Simulation summary

| formula | space group | case | method | remark | average volume per atom [Å³ per atom] | expt. |
|---|---|---|---|---|---|---|
| Hf2AlO | P6_3/mmc, hexagonal | - | GGA-PBEsol | - | 15 | - |
| Cd2MgSeTe2 | P3m1 | - | r²SCAN | - | 32 | - |
| Pb4CGe3 | P-4m2 | -3% biaxial strain in the (001) plane | HSE06 | - | 27 | - |
| SrPdSb | P6_3/mmc, hexagonal | - | r2SCAN+rVV10 | - | 27 | - |
| PbSi5C6 | C222, orthorhombic | - | r²SCAN | - | 11 | - |
| Sr2IrGaN | P4/mmm, tetragonal | - | LDA | - | 21 | - |
| ZrFeNiSi2 | I-4m2, tetragonal | - | HSE06 | - | 13 | - |
| In3Ga3As2Bi4 | Pmm2, orthorhombic | - | GGA-PBEsol | - | 31 | - |
| ZrSSe | P3m1, trigonal | at 1.5 GPa | r2SCAN+rVV10 | - | 23 | - |
| WB | P2_1/m, monoclinic | - | HSE06 | - | 10 | WB (I41/amd): volume 10.27 Å³/atom (diffraction) |
| YSc3Al4Sn4 | Cm, monoclinic | - | SevenNet-0 (machine-learned potential) | - | 22 | - |
| δ′-Ti2N | - | -2% equibiaxial strain in (100) | PET-OMAD-S (machine-learned potential) | - | 12 | unstrained Ti2N (I41/amd): volume 12.58 Å³/atom (diffraction) |
| Ba2MgCd3Ge4 | C222 | +1% biaxial strain in the (001) plane | PET-OMAD-S (machine-learned potential) | - | 24 | - |
| BeScAlSe4 | I-4, tetragonal | - | LDA | - | 23 | - |
| TiTaCu2 | Pmmm, orthorhombic | - | LDA | - | 14 | - |
| Hg4SSe2Te | R3m, rhombohedral | - | MS1 | - | 30 | - |
| Sc4PdAu3Ag4 | Imm2, orthorhombic | - | SevenNet-l3i5 (machine-learned potential) | - | 19 | - |
| CaSeO4 | I-4, tetragonal | - | LDA | - | 25 | - |
| IrCu3 | Pmmm, orthorhombic | - | HSE06 | - | 13 | - |
| Sn3TeSe5 | R3, rhombohedral | +1.5% equibiaxial strain in (0001) | r2SCAN+rVV10 | - | 28 | - |
| FrPbF3 | R3c | - | PET-MAD-S 1.6 (machine-learned potential) | doubtful | 23 | - |
| LiAgPb2I6 | R3 | - | PET-OMat-S (machine-learned potential) | - | 39 | - |
| FePt2Ni | P4/mmm, tetragonal | +0.5% equibiaxial strain in (001) | HSE06 | - | 14 | - |
| MgSbSeSI | C2/m, monoclinic | - | GGA-PBEsol | - | 25 | - |
| NaCaAt3 | P6_3/mmc, hexagonal | at 1 GPa | LAK | - | 46 | - |
| Cu2ZrBi2 | P-3m1, trigonal | - | HSE06 | - | 24 | - |
| RuRh3Sn8 | P422, tetragonal | - | GGA-PBEsol | - | 19 | - |
| L12 Pd3Sn | Pm-3m, cubic | - | rSCAN | - | 16 | volume 15.71 Å³/atom (diffraction) |
| HfAuCd2 | F-43m | - | HSE06 | - | 20 | - |
| MgHg2Zn3S6 | Cm, monoclinic | - | SevenNet-0 (machine-learned potential) | - | 23 | - |
| Ti3VC2As2 | P3m1 | - | PET-OMAD-S (machine-learned potential) | - | 13 | - |
| HfGeO4 | Pmn2_1, orthorhombic | - | r²SCAN | - | 11 | HfGeO4 (I41/a): volume 10.34 Å³/atom (diffraction) |